r2SCAN predicts that θ-Fe4Al13 in C2/m has a heat of formation of -0.22 eV atom⁻¹.
r2SCAN gives PbIn4Te7 in Pmn2_1 a heat of formation of -0.45 eV atom⁻¹.
HSEsol predicts that orthorhombic La2TiO5 has a heat of formation of -3.61 eV atom⁻¹.
r2SCAN predicts that Ce2Ir12Si7 in P-6 has a heat of formation of -0.89 eV atom⁻¹.
r²SCAN+rVV10 gives hcp elemental thallium (NM calculation) a heat of formation of 0.00 eV atom⁻¹.
r2SCAN gives PdPt3 in I4/mmm a heat of formation of -0.03 eV atom⁻¹.
r2SCAN predicts that Sc3IrO7 in Pm has a heat of formation of -2.83 eV atom⁻¹.
r²SCAN+rVV10 predicts that PbCdTe2 in R-3m has a heat of formation of -0.44 eV atom⁻¹.
HSEsol predicts that Cs16Ag8Sc7InBr48 in Fm-3m has a heat of formation of -1.65 eV atom⁻¹.
r²SCAN+rVV10 gives Bi3AuSe2 in Cmmm a heat of formation of -0.19 eV atom⁻¹.
HSE06 predicts that Mo9O26 in P2/c has a heat of formation of -1.90 eV atom⁻¹. When Mo9O26 (phase not stated) is measured, the formation enthalpy is -6531 kJ/mol.
r2SCAN predicts that BeGeAsP in Cc has a heat of formation of -0.29 eV atom⁻¹.
HSEsol predicts that ZrSnSe4 in P2/m has a heat of formation of -0.92 eV atom⁻¹.
r²SCAN+rVV10 predicts that CdBeSe2 in Pna21 has a heat of formation of -0.81 eV atom⁻¹.
HSE06 predicts that Ba3ZnO4 in R-3c has a heat of formation of -2.31 eV atom⁻¹.
r2SCAN gives NaCl-type thulium monobismuthide a heat of formation of -1.03 eV atom⁻¹.
r2SCAN gives Sc5HfN6 in C2/m a heat of formation of -2.19 eV atom⁻¹.
r2SCAN predicts that Ba3Ca2Si2N6 in C2/c has a heat of formation of -1.23 eV atom⁻¹.
r²SCAN+U predicts that Bi2CuFeO6 in P2_1/c has a heat of formation of -1.26 eV atom⁻¹.
r2SCAN predicts that Co2MnGe in P4/mmm has a heat of formation of -0.20 eV atom⁻¹. In experiments on Co2MnGe (Fm-3m), the formation enthalpy is -126.4 kJ/mol (powder, 298 K, high-temperature direct synthesis calorimetry).
r2SCAN gives CuAl2AsSe2 in I-4m2 a heat of formation of -0.70 eV atom⁻¹.
r²SCAN+U gives CaLaGaTiO6 in Pc a heat of formation of -3.25 eV atom⁻¹.
r²SCAN+U gives Ho8Cr7MoO32 in I222 a heat of formation of -2.83 eV atom⁻¹.
r²SCAN+rVV10 gives Cu2HgGeSe3S in Cm a heat of formation of -0.31 eV atom⁻¹.